When GaAl<sub>3</sub>P<sub>2</sub>As<sub>2</sub> (space group Pm, No. 6) (biaxial ε<sub>∥</sub> = +2%, (001) plane) is calculated with LDA+SOC, the calculated direct band gap is 1.252 eV.
We ran r²SCAN+rVV10 on AlNbO4 (space group P-4m2) (on the lattice of ScNbO4) and found that its calculated direct band gap is 2.122 eV.
We ran HSE06@PBE on CsBaI<sub>3</sub> (space group Pm-3m, No. 221) and found that its calculated direct band gap is 4.565 eV.
When GaP0.5As0.5 (alloy, F-43m) is measured, the smallest direct gap is 2.04 eV (polycrystal, 1e+17 carriers per cm³, 300 K, electroreflectance). We ran HSE06@PBE on Ga<sub>2</sub>PAs (space group Pm, No. 6) (+2.4% equibiaxial strain in (010), other strain components zero) and found that its calculated direct band gap is 1.565 eV.
In the lab, unstrained SrTiO3 (perovskite, I4/mcm) shows a band gap of 3.26 eV (single crystal, 3 K, optical absorption). We ran HSE06+D3(BJ)-ATM on tetragonal SrTiO3 (space group I4/mcm) (-1% uniaxial strain along [001]) and found that its calculated direct band gap is 3.461 eV.
We ran HSE on CaLa<sub>2</sub>TiO<sub>6</sub> (space group R-3, No. 148) and found that its calculated direct band gap is 4.929 eV.
When Pb<sub>3</sub>ZrHf<sub>2</sub>O<sub>9</sub> (space group Pmm2, No. 25) is calculated with GGA-PBEsol, the calculated direct band gap is 2.595 eV.
When Pb<sub>2</sub>SnTiO<sub>6</sub> (space group Fm-3m, No. 225) is calculated with GW (G0W0@PBE), the calculated direct band gap is 3.906 eV.
Experimentally, unstrained SiO2 (P42/mnm) has an optical gap of 8.75 eV (single crystal, 290 K, optical absorption threshold). When α-quartz silica (space group P3<sub>2</sub>21, No. 154) ([11-20] axis strained uniaxially by +1%) is calculated with GGA-PBE, the calculated direct band gap is 6.108 eV.
When Y<sub>2</sub>ScInN<sub>4</sub> (space group C2/m, No. 12) is calculated with HSE, the calculated direct band gap is 2.440 eV.
When tetragonal perovskite lead titanate ([110] axis strained uniaxially by -1.6%) is calculated with GW (G0W0@LDA), the calculated direct band gap is 4.139 eV.
In the lab, ZnSe0.5Te0.5 (alloy, F-43m) shows a band gap of 2.3 eV. We ran GGA-PBE on Zn<sub>2</sub>SeTe (space group P3m1, No. 156) and found that its calculated direct band gap is 0.480 eV.
As measured, unstrained SnO2 (rutile, P42/mnm) has a band gap of 3.8 eV (powder, UV-vis-NIR diffuse reflectance). We ran WC on rutile tin dioxide (space group P4<sub>2</sub>/mnm, No. 136) (biaxial ε<sub>∥</sub> = +2%, (001) plane) and found that its calculated direct band gap is 0.386 eV.
We ran HSE on rhombohedral Al3BiO6 (space group R3) and found that its calculated direct band gap is 4.024 eV.
When NaNbS<sub>2</sub> (space group P6<sub>3</sub>/mmc, No. 194) (biaxial ε<sub>∥</sub> = -2.25%, (0001) plane) is calculated with HSE06@PBE, the calculated direct band gap is 1.866 eV.
When In<sub>2</sub>Al<sub>3</sub>N<sub>5</sub> (space group R3m, No. 160) is calculated with AM05, the calculated direct band gap is 1.002 eV.
In the lab, unstrained RbCl (rock salt, Fm-3m) shows a band gap of 8.5 eV (mostly low-temperature values). We ran HSE on rubidium chloride (space group Fm-3m, No. 225) (keeping the KCl lattice) and found that its calculated direct band gap is 6.958 eV.
We ran GGA-PBE on Cd<sub>3</sub>ZnSe<sub>4</sub> (space group Cm, No. 8) and found that its calculated direct band gap is 0.601 eV.
When YAlN<sub>2</sub> (space group P3m1, No. 156) is calculated with GW (G0W0@PBE), the calculated direct band gap is 3.519 eV.
We ran GGA-PBE on a 2D sheet of GeSb<sub>2</sub>SeTe<sub>3</sub> (in-plane ε<sub>xx</sub> = ε<sub>yy</sub> = -1.5%) and found that its calculated direct band gap is 0.586 eV.
When WMoSe2Te2 (space group P3m1) (-1% biaxial strain in the (0001) plane) is calculated with optB88-vdW, the calculated direct band gap is 1.101 eV.
When SnSiO<sub>4</sub> (space group P6<sub>3</sub>, No. 173) (biaxial ε<sub>∥</sub> = -2%, (0001) plane) is calculated with DFT-LDA, the calculated direct band gap is 2.904 eV.
We ran HSE06@PBE on a sheet of GaSe and found that its calculated direct band gap is 3.058 eV.
Measurements on BaFBr (P4/nmm) find a band gap of 8.3 eV (excitation spectrum threshold). When matlockite-type BaFBr (space group P4/nmm, No. 129) is calculated with DFT-LDA, the calculated direct band gap is 4.560 eV.